We ran HSE06 on Ca4Sb3 (I-43d) and found that its computed band gap is 0.00 eV.
When BeB2O4 (Cc) is calculated with r²SCAN, the computed band gap is 8.57 eV.
We ran r²SCAN on MnV2O6 (I4/mmm) and found that its computed band gap is 1.73 eV. Measurements on MnV2O6 (C2/m) find a band gap of 1.31 eV (powder, diffuse reflectance).
We ran HSE06 on K2PtH2 (I4/mmm) and found that its computed band gap is 1.77 eV.
When CsHfF5 (P4/m) is calculated with HSE06, the computed band gap is 8.73 eV.
When cubic LaTiO3 (Pm-3m) is calculated with r²SCAN, the computed band gap is 0.00 eV. In the lab, LaTiO3 (orthorhombic perovskite, Pbnm, Pnma) shows a band gap of 0.2 eV.
We ran r²SCAN on Ac2CuO4 (I4/mmm) and found that its computed band gap is 0.08 eV.
When LiLuS2 (R-3m) is calculated with DD-RSH-CAM with spin-orbit coupling, the computed band gap is 3.52 eV.
We ran PBE+U on LiMgFeF6 (P4_2nm) and found that its computed band gap is 3.22 eV.
We ran r²SCAN on WNi4Os3 (P-6m2) and found that its computed band gap is 0.00 eV.
We ran r²SCAN on MgOsGe2 (Cmcm) and found that its computed band gap is 0.00 eV.
We ran r2SCAN+rVV10 on BaAgCuTe2 (P3m1) and found that its computed band gap is 1.17 eV.
When Ta3I7 (Cmce) is calculated with HSE06, the computed band gap is 1.19 eV.
We ran HSE06 on Be2ZnP2 (P-3m1) and found that its computed band gap is 0.00 eV.
We ran HSE06+D3 on NaSbTeSe (Pm) and found that its computed band gap is 0.29 eV.
We ran PBE on BeF2 (P3_121) and found that its computed band gap is 8.02 eV.